According to r²SCAN, Cs2LiLa(BO3)2 [Pbcm] (at 300 K) has a phonon thermal conductivity along the a axis of 0.71 W/(m·K), a lattice thermal conductivity κl in the b direction of 0.90 W/(m·K) and a lattice part of the thermal conductivity along c of 1.2 W/(m·K). Experiment gives GaSe (P-6m2) a thermal conductivity of 16.2 W/(m K) (single crystal, in the basal plane, 300 K, read from curves of Guseinov & Rasulov 1966) and a thermal conductivity of 2 W/(m K) (single crystal, along c, 300 K, read from curves of Guseinov & Rasulov 1966). At the r2SCAN+rVV10 level, delta-GaSe [P63mc] (at 300 K) shows a phonon thermal conductivity along the a axis of 25 W/(m·K), a lattice thermal conductivity κl in the b direction of 25 W/(m·K) and a lattice part of the thermal conductivity along c of 1.2 W/(m·K). At the r2SCAN+rVV10 level, ISSm [R-3m] (at 600 K) shows a phonon thermal conductivity along the a axis of 1.4 W/(m·K), a lattice thermal conductivity κl in the b direction of 1.4 W/(m·K) and a lattice part of the thermal conductivity along c of 0.38 W/(m·K). At the r²SCAN level, Ba2O6RhTa [P63/mmc] (at 600 K) shows a lattice thermal conductivity κL of 2.7 W/(m·K), a κ_lat without phonon-isotope scattering of 2.7 W/(m·K), a phonon thermal conductivity for a grain size of 100 nm of 2.3 W/(m·K), a lattice thermal diffusivity of 0.95 mm²/s, a ρc_v of 2.82 MJ/(m³ K) and a heat-capacity-weighted mean anharmonic linewidth relative to frequency (%) of 2.9. According to r2SCAN+U, olivine AsLiNiO4 (at 300 K) has a lattice thermal conductivity κL of 4.6 W/(m·K), a κ_lat without phonon-isotope scattering of 4.7 W/(m·K), a phonon thermal conductivity for a grain size of 100 nm of 3.4 W/(m·K), a lattice thermal diffusivity of 1.6 mm²/s, a ρc_v of 2.89 MJ/(m³ K) and a heat-capacity-weighted mean anharmonic linewidth relative to frequency (%) of 4.5. According to r²SCAN, AsBaBiO5 [P-1] (at 600 K) has a lattice thermal conductivity κL of 1.3 W/(m·K), a κ_lat without phonon-isotope scattering of 1.3 W/(m·K), a phonon thermal conductivity for a grain size of 100 nm of 1.2 W/(m·K), a lattice thermal diffusivity of 0.59 mm²/s, a ρc_v of 2.23 MJ/(m³ K) and a heat-capacity-weighted mean anharmonic linewidth relative to frequency (%) of 6.6. At the r2SCAN+U level, CrO6SbSn [P42nm] (at 600 K) shows a phonon thermal conductivity along the a axis of 14 W/(m·K), a lattice thermal conductivity κl in the b direction of 14 W/(m·K) and a lattice part of the thermal conductivity along c of 17 W/(m·K). At the r2SCAN+U level, Ga2MnO8Te [Cmmm] (at 300 K) shows a lattice thermal conductivity κL of 24 W/(m·K), a κ_lat without phonon-isotope scattering of 24 W/(m·K), a phonon thermal conductivity for a grain size of 100 nm of 13 W/(m·K), a lattice thermal diffusivity of 8.2 mm²/s, a ρc_v of 2.89 MJ/(m³ K) and a heat-capacity-weighted mean anharmonic linewidth relative to frequency (%) of 0.89. According to r²SCAN, CoRu3 [P-6m2] (at 600 K) (remark: metallic, and in good metals electrons carry most of the heat; by PBEsol, their part is 75 W/(m K) at 300 K; the lattice part leaves out scattering by electrons, so may be too high) has a lattice thermal conductivity κL of 7.9 W/(m·K), a κ_lat without phonon-isotope scattering of 8.7 W/(m·K), a phonon thermal conductivity for a grain size of 100 nm of 6.9 W/(m·K), a lattice thermal diffusivity of 2.5 mm²/s, a ρc_v of 3.14 MJ/(m³ K) and a heat-capacity-weighted mean anharmonic linewidth relative to frequency (%) of 1.2. At the r2SCAN+rVV10 level, CdCsSe3Tb [Cmcm] (at 600 K) shows a lattice thermal conductivity κL of 0.64 W/(m·K), a κ_lat without phonon-isotope scattering of 0.64 W/(m·K), a phonon thermal conductivity for a grain size of 100 nm of 0.57 W/(m·K), a lattice thermal diffusivity of 0.49 mm²/s, a ρc_v of 1.32 MJ/(m³ K) and a heat-capacity-weighted mean anharmonic linewidth relative to frequency (%) of 4.5. At the r²SCAN level, BaN2V [Cmce] (at 600 K) shows a lattice thermal conductivity κL of 1.9 W/(m·K), a κ_lat without phonon-isotope scattering of 1.9 W/(m·K), a phonon thermal conductivity for a grain size of 100 nm of 1.7 W/(m·K), a lattice thermal diffusivity of 0.81 mm²/s, a ρc_v of 2.32 MJ/(m³ K) and a heat-capacity-weighted mean anharmonic linewidth relative to frequency (%) of 4.3. According to r²SCAN, LiN3Si2 [Cmc21] (at 300 K) has a phonon thermal conductivity along the a axis of 50 W/(m·K), a lattice thermal conductivity κl in the b direction of 70 W/(m·K) and a lattice part of the thermal conductivity along c of 67 W/(m·K). At the r²SCAN level, tetragonal Ni3P (at 300 K) (remark: metallic, and in good metals electrons carry most of the heat; the lattice part leaves out scattering by electrons, so may be too high) shows a lattice thermal conductivity κL of 2.9 W/(m·K), a κ_lat without phonon-isotope scattering of 2.9 W/(m·K), a phonon thermal conductivity for a grain size of 100 nm of 2.3 W/(m·K), a lattice thermal diffusivity of 0.84 mm²/s, a ρc_v of 3.48 MJ/(m³ K) and a heat-capacity-weighted mean anharmonic linewidth relative to frequency (%) of 2.2. According to r2SCAN+rVV10, Ba5In4S7Te4 [Imm2] (at 300 K) has a phonon thermal conductivity along the a axis of 2.3 W/(m·K), a lattice thermal conductivity κl in the b direction of 0.76 W/(m·K) and a lattice part of the thermal conductivity along c of 0.98 W/(m·K). At the r²SCAN level, AlC2Ta3 MAX phase (at 600 K) (remark: metallic, and in good metals electrons carry most of the heat; by r2SCAN, their part is 28 W/(m K) at 300 K; the lattice part leaves out scattering by electrons, so may be too high) shows a phonon thermal conductivity along the a axis of 23 W/(m·K), a lattice thermal conductivity κl in the b direction of 23 W/(m·K) and a lattice part of the thermal conductivity along c of 7.0 W/(m·K). According to r²SCAN, BaO8PtV2 [P-3] (at 300 K) has a lattice thermal conductivity κL of 2.3 W/(m·K), a κ_lat without phonon-isotope scattering of 2.4 W/(m·K), a phonon thermal conductivity for a grain size of 100 nm of 1.9 W/(m·K), a lattice thermal diffusivity of 1.1 mm²/s, a ρc_v of 2.10 MJ/(m³ K) and a heat-capacity-weighted mean anharmonic linewidth relative to frequency (%) of 2.7. At the r2SCAN+U level, CrO8Sr4Ta [Cmmm] (at 300 K) shows a phonon thermal conductivity along the a axis of 4.7 W/(m·K), a lattice thermal conductivity κl in the b direction of 3.4 W/(m·K) and a lattice part of the thermal conductivity along c of 4.3 W/(m·K). According to r2SCAN+U, Cl2CoO2Sr2 [I4/mmm] (at 300 K) has a phonon thermal conductivity along the a axis of 5.3 W/(m·K), a lattice thermal conductivity κl in the b direction of 5.3 W/(m·K) and a lattice part of the thermal conductivity along c of 1.1 W/(m·K). According to r²SCAN, IrPSe [Pca21] (at 600 K) has a phonon thermal conductivity along the a axis of 16 W/(m·K), a lattice thermal conductivity κl in the b direction of 13 W/(m·K) and a lattice part of the thermal conductivity along c of 17 W/(m·K). At the r²SCAN level, Sc4Zr3O12 [P-1] (at 300 K) shows a lattice thermal conductivity κL of 3.6 W/(m·K), a κ_lat without phonon-isotope scattering of 3.6 W/(m·K), a phonon thermal conductivity for a grain size of 100 nm of 2.6 W/(m·K), a lattice thermal diffusivity of 1.3 mm²/s, a ρc_v of 2.69 MJ/(m³ K) and a heat-capacity-weighted mean anharmonic linewidth relative to frequency (%) of 3.4. In experiments on Cl2Sr (Fm-3m), the thermal conductivity is 2.2074 W/(m K) (ceramic, 299.01 K, 99% dense, hot pressed with 3 vol% TiO2, corrected for radiation and TiO2, radial heat flow). According to r2SCAN+rVV10, cubic Cl2Sr (at 300 K) has a lattice thermal conductivity κL of 3.4 W/(m·K), a κ_lat without phonon-isotope scattering of 3.4 W/(m·K), a phonon thermal conductivity for a grain size of 100 nm of 2.7 W/(m·K), a lattice thermal diffusivity of 2.4 mm²/s, a ρc_v of 1.42 MJ/(m³ K) and a heat-capacity-weighted mean anharmonic linewidth relative to frequency (%) of 4.2. According to r2SCAN+rVV10, AlLa3MnSe7 [P63] (at 300 K) has a lattice thermal conductivity κL of 1.2 W/(m·K), a κ_lat without phonon-isotope scattering of 1.2 W/(m·K), a phonon thermal conductivity for a grain size of 100 nm of 0.91 W/(m·K), a lattice thermal diffusivity of 0.80 mm²/s, a ρc_v of 1.54 MJ/(m³ K) and a heat-capacity-weighted mean anharmonic linewidth relative to frequency (%) of 2.1. At the r²SCAN level, Ba3CaO6Sr2 [C2/m] (at 300 K) shows a lattice thermal conductivity κL of 2.2 W/(m·K), a κ_lat without phonon-isotope scattering of 2.2 W/(m·K), a phonon thermal conductivity for a grain size of 100 nm of 1.8 W/(m·K), a lattice thermal diffusivity of 1.1 mm²/s, a ρc_v of 2.05 MJ/(m³ K) and a heat-capacity-weighted mean anharmonic linewidth relative to frequency (%) of 7.2. According to r2SCAN+U+rVV10, Mn2O6Pd [C2/m] (at 300 K) has a lattice thermal conductivity κL of 100 W/(m·K), a κ_lat without phonon-isotope scattering of 110 W/(m·K), a phonon thermal conductivity for a grain size of 100 nm of 45 W/(m·K), a lattice thermal diffusivity of 39 mm²/s, a ρc_v of 2.66 MJ/(m³ K) and a heat-capacity-weighted mean anharmonic linewidth relative to frequency (%) of 0.29.